GFN1-xTB (tight binding) run on MoWS2Se2 [No. 156], under 0.5 GPa pressure finished: calculated E_gap = 1.01 eV; vs experimental value: MoWS2Se2 (alloy, P63/mmc): optical gap 1.74 eV (nanostructure, UV-Vis absorbance)
HSE06@PBE run on SiO2 [P6222], -3% biaxial strain in the (0001) plane finished: calculated E_gap = 7.42 eV; vs experimental value: unstrained SiO2 (phase not stated): band gap 9.0 eV (300 K)
PBE0@PBE run on InAl2N3 [P3m1] finished: calculated E_gap = 2.97 eV
HSE06 run on Al5InN6 (aluminum indium nitride) [No. 157], +1.5% (0001) biaxial strain finished: calculated E_gap = 3.95 eV
PBE run on BST50 (BaSrTi2O6) [No. 6], +2.4% (100) biaxial strain finished: calculated E_gap = 1.85 eV; vs experimental value: Ba0.5Sr0.5TiO3 (alloy, Pm-3m): optical gap 3.05 eV (film, spin-coated at 5500 rpm on Si(100), annealed 850 C, reflectance Tauc plot)
PW91 run on aluminum sulfide (Al2S3) [No. 167], +2% (0001) biaxial strain finished: calculated E_gap = 2.51 eV; vs experimental value: unstrained Al2S3 (α, P61): band gap 4.1 eV (300 K)
PBE run on InGa2Al2As5 (indium gallium aluminum arsenide) [No. 44], using the InGa2Al2Sb5 cell parameters finished: calculated E_gap = 0.00 eV
HSE06@PBE run on Si2GeO6 [No. 5], +2.25% (001) biaxial strain finished: calculated E_gap = 6.40 eV